compound & space group & system & method & result & experiment \\
\hline
Ni2Ga3Sb & R3m & (01-18) surface, no spin & r2SCAN & E$_{surf}$ 1.00 J m⁻² & - \\
MgVOsIr & Pmma & - & r2SCAN & D$_{calc}$ 13.43 g/cm³; E$_{compound}$ − E$_{competing}$ phases -4 meV per atom; atomisation energy per atom 5.81 eV atom⁻¹; electronic density of states at the Fermi level N(E$_{F}$) 0.19 per eV per atom & - \\
Ni6IrAl6Si2 & R-3m & - & OFR2 & D$_{calc}$ 6.85 g/cm³; electronic density of states at the Fermi level N(E$_{F}$) 0.37 per eV per atom & - \\
monoclinic Be2 Cd1 Mg2 Te5 & P2$_{1}$, #4 & - & r2SCAN+rVV10 & cell volume per atom 28.7 A^3/atom & - \\
monoclinic As3 Be2 Ge2 P1 & C2, #5 & (001) surface & r2SCAN & E$_{surf}$ 0.99 J m⁻² & - \\
orthorhombic disilver tungstate (Ag$_{2}$WO$_{4}$) & Pnnm, #58 & - & r2SCAN & D$_{calc}$ 8.12 g/cm³; E$_{compound}$ − E$_{competing}$ phases -7 meV per atom; atomisation energy per atom 4.99 eV atom⁻¹ & Ag2WO4 (high-temperature, Pnn2): density 7.88 g/cm³ \\
hexagonal Cu1 Ga2 P3 Sr2 & P-6m2, #187 & - & r2SCAN & cell volume per atom 21.9 A^3/atom & - \\
monoclinic K1 S4 Si1 Y1 & P2$_{1}$, #4 & - & r2SCAN+rVV10 & cell volume per atom 24.1 A^3/atom & - \\
rhombohedral diarsenic tritelluride & - & - & r2SCAN+D4 & cell volume per atom 28.5 A^3/atom & As2Te3 (C2/m): volume 28.47 Å³/atom (diffraction) \\
LiAgSiS3 & C2221 & - & r2SCAN & theoretical direct band gap 2.58 eV; theoretical band-gap energy (incl. SOC) 2.57 eV & - \\
orthorhombic Ni1 O24 Ti11 & Immm, #71 & - & HSE06 & magnetic moment per atom 0.00 Bohr magnetons per atom & - \\
KSc4ZrOsIr3Au2 & P4mm & - & PBEsol & magnetic moment per atom 0.00 Bohr magnetons per atom & - \\